Calculated properties

Calculations on InGaN2 (R3m) (biaxial ε∥ = +0.75%, (0001) plane) with PET-OMat-S (machine-learned potential) yield an energy relative to the unstrained cell of 1.375 meV/atom and a mean in-plane stress, positive in tension of 2.103 GPa.
With PET-OMat-S (machine-learned potential), we obtain for Ti (titanium) (Im-3m) (remark: doubtful: the cell is unstable against strain in DFT) a shear modulus (Hill average) of 13.35 GPa, a Young's modulus (Hill average) of 38.23 GPa, an elastic constant C11 of 97.62 GPa, an elastic constant C12 of 92.08 GPa and an elastic constant C44 of 32.41 GPa. Experimentally, it has a shear modulus of 15.3 GPa (β (bcc), 1273 K, average computed from measured single-crystal constants). Experimentally, Ti (P63/mmc) has a Young's modulus of 110 GPa (approximate).
Calculations on Ni2HfMnO6 (R3) (lattice parameters set to Ni2HfTiO6 values) with DFT (PBE) yield a magnetic moment of 0.00 μB/atom.
With PBE+D3(BJ), we obtain for MgSn3Zn2O6 (Pm) (biaxial ε∥ = -1%, (001) plane) a lattice constant a of 4.922 Å, a lattice constant b of 3.301 Å, a lattice constant c of 11.42 Å, a density of 5.439 g/cm³, a mean distance to the nearest neighbour of 2.029 Å and a shortest distance from O to its first shell of neighbours of 1.931 Å.
Calculations on Ga3AsSb2 (I-4m2) (biaxial ε∥ = +1.5%, (001) plane) with DFT (LDA) yield a strain normal to the (001) plane of -1.487 %.
With DFT (PBEsol), we obtain for SnGe (P63mc) a shear modulus (Hill average) of 31.37 GPa, a Young's modulus (Hill average) of 78.61 GPa, an elastic constant C11 of 98.60 GPa, an elastic constant C12 of 35.63 GPa, an elastic constant C13 of 22.78 GPa and an elastic constant C33 of 117.9 GPa.
With MACE-MPA-0 (machine-learned potential), we obtain for CoTiF6 (P4/mmm) (P4/mmm order with 67% unlike pairs) a volume of 15.5 Å³/atom.
Calculations on MoP (molybdenum phosphide) (P-6m2) (biaxial ε∥ = -0.8%, (0001) plane) with DFT (PBE) (remark: without LO-TO splitting) yield a highest zone-center phonon of 402 cm-1. Measurements on unstrained MoP (P-6m2) find a highest zone-centre phonon of 409 cm⁻¹ (single crystal, Raman at room temperature).